[DFT-r2SCAN] Ta2IrAl5 (space group C2/m), uniaxial ε_[010] = +3.6%, ε_⊥ = 0: density of states within about 0.2 eV of the Fermi level = 0.511 states/eV per atom, energy relative to the unstrained cell = 16.78 meV/atom, uniaxial stress, positive in tension = 9.031 GPa
[mTASK] copper indium ditelluride (space group I-42d), +2% biaxial strain parallel to (001): calculated smallest direct gap = 0.734 eV; vs expt.: unstrained CuInTe2 (I-42d): band gap 0.96 eV
[r²SCAN+D3(BJ)] C6H9FO4 (space group P2_12_12_1), external pressure of 2 GPa: lowest optical phonon at the zone centre (negative if imaginary) = 51.91 cm⁻¹
[PBEsol+DMFT] post-perovskite iron sesquioxide, +2.4% biaxial strain parallel to (010): largest lasting moment of a d shell in the paramagnet = 4.758 μB, largest instantaneous moment of a d shell = 4.780 μB